Simulation summary

AlB2P2As in I-4m2 was studied in PET-OMat-S (machine-learned potential), where its formation energy from the elements equals -0.18 eV per atom.
rhombohedral Lu2AsTe in No. 166 was studied in r²SCAN (remark: without LO-TO splitting), where its highest optical phonon frequency at Γ equals 202 cm^-1.
Within PBEsol, tetragonal HfNbMo6 intermetallic in No. 123 is found to have a cell volume per atom of 16.0 Å3/atom.
Within PBEsol, CsKNb2O6 in R3m is found to have a static relative permittivity of 21.4.
Within PET-MAD-S 1.6+D3(BJ) (machine-learned potential), cubic TiS2 in Fd-3m is found to have a cell volume per atom of 19.0 Å3/atom. In the lab, TiS2 (C2/m) shows a volume of 39.12 Å³/atom (diffraction).
Within PBEsol, trigonal rubidium sodium zinc fluoride RbNaZnF6 in No. 149 is found to have a cell volume per atom of 17.5 Å3/atom.
t-lanthanum orthovanadate was studied in HSE06+BSE (remark: doubtful), where its binding energy of the lowest Q = 0 exciton equals 1.069 eV, its E_X (lowest bright state) equals 3.956 eV and its refractive index n at 589 nm with electron-hole interaction equals 2.113.
CsCl-type PdMn (+2% biaxial strain in the (110) plane) was studied in LDA (remark: not the ground state), where its net magnetization equals 2.14 μ_B/atom.
Within r²SCAN, tetragonal Ga2AlPAs2 in No. 119 (+2% uniaxial strain along [100]) (remark: without LO-TO splitting) is found to have a highest optical phonon frequency at Γ of 389 cm^-1.
Within HSE06, TaZr3CN3 in P4mm is found to have a calculated energy gap of 0.00 eV.
tetragonal ordered K0.5Cs0.5AlSi in No. 99 was studied in LDA, where its cell volume per atom equals 25.7 Å3/atom.
monoclinic mercury platinum chloride HgPtCl6 in No. 12 (+1.5% uniaxial strain along [001]) was studied in HSE06+D3, where its length of lattice vector a equals 6.401 angstrom, its b-axis lattice constant equals 10.63 angstrom, its c equals 6.453 angstrom, its crystal density equals 4.901 g/cm³, its mean nearest-neighbour (NN) spacing equals 2.349 angstrom and its minimum distance from Hg to its nearest neighbors equals 2.596 angstrom.
Within HSE12s, hexagonal NdHI2 in No. 194 (on the lattice of LaHI2) (remark: doubtful) is found to have a calculated energy gap of 3.52 eV.
Within HSE06, monoclinic strontium lanthanum oxide SrLaO4 in No. 8 (+0.75% biaxial strain in the (100) plane) (remark: without LO-TO splitting) is found to have a highest optical phonon frequency at Γ of 1206 cm^-1.
Within r2SCAN-L, trigonal Cu2In3 intermetallic in No. 164 is found to have a formation energy from the elements of 0.04 eV per atom.
Within LDA, orthorhombic magnesium silicon nitride (+2.4% uniaxial strain along [100]) is found to have a mean high-frequency relative permittivity of 4.343 and a zero-frequency electronic refractive index (directional average) of 2.084.
Within PBEsol, chalcopyrite beryllium silicon nitride (at 5 GPa) (remark: without LO-TO splitting) is found to have a highest optical phonon frequency at Γ of 899 cm^-1.
Within r²SCAN, rhombohedral Li2BaMg2Ga2 intermetallic in No. 166 is found to have a cell volume per atom of 24.2 Å3/atom.
cubic MgRh2In intermetallic in No. 225 was studied in PBEsol+D3(BJ)-ATM, where its calculated energy gap equals 0.00 eV.
Within EAM (force field), orthorhombic ordered W0.5Mo1.5Ta in No. 35 is found to have an incompressibility of 245 GPa.
Within WC, cubic SrPdCu4 intermetallic in No. 216 is found to have a cell volume per atom of 14.8 Å3/atom.
Within TPSS, L11 PdPt is found to have a cell volume per atom of 15.1 Å3/atom.
Within r²SCAN, orthorhombic SnYLa5SiC2 in No. 71 is found to have a cell volume per atom of 27.0 Å3/atom.
Within PBEsol, rhombohedral CdPb4STe4 in No. 166 (at 2 GPa) is found to have a lowest zone-center optical phonon frequency (negative if imaginary) of 35.16 cm^-1.
GeSi2 in P-3m1 was studied in Tersoff (force field), where its cell volume per atom equals 20.8 Å3/atom.
stannite CdCu2SiTe4 in No. 121 (+2% biaxial strain in the (110) plane) was studied in GW (G0W0 from HSE06), where its calculated energy gap equals 0.97 eV.
TaAlSi in P3212 was studied in r²SCAN, where its length of lattice vector a equals 4.873 angstrom, its c equals 6.742 angstrom, its crystal density equals 8.480 g/cm³ and its mean nearest-neighbour (NN) spacing equals 2.646 angstrom.
Within DD-RSH-CAM, wurtzite beryllium monosulfide in No. 186 (+2% biaxial strain in the (0001) plane) is found to have a calculated energy gap of 5.45 eV. Measurements on unstrained BeS (F-43m) find a band gap of 5.5 eV.
Ca2LaTaO6 in R-3 (at 10 GPa) was studied in HSE06, where its calculated energy gap equals 5.36 eV.
orthorhombic sodium silver iodide Na2AgI3 in No. 71 was studied in LDA (remark: doubtful: it includes the strain energy of another functional's geometry), where its formation energy from the elements equals -1.11 eV per atom.
Within LDA, sphalerite-type cadmium(II) selenide (-1% biaxial strain in the (110) plane) is found to have a cell volume per atom of 26.7 Å3/atom. In experiments on unstrained CdSe (P63mc), the volume is 28.05 Å³/atom (diffraction).
Within SG4, Fr6H2BrCl3 in Cm is found to have a mean high-frequency relative permittivity of 2.773 and a zero-frequency electronic refractive index (directional average) of 1.665.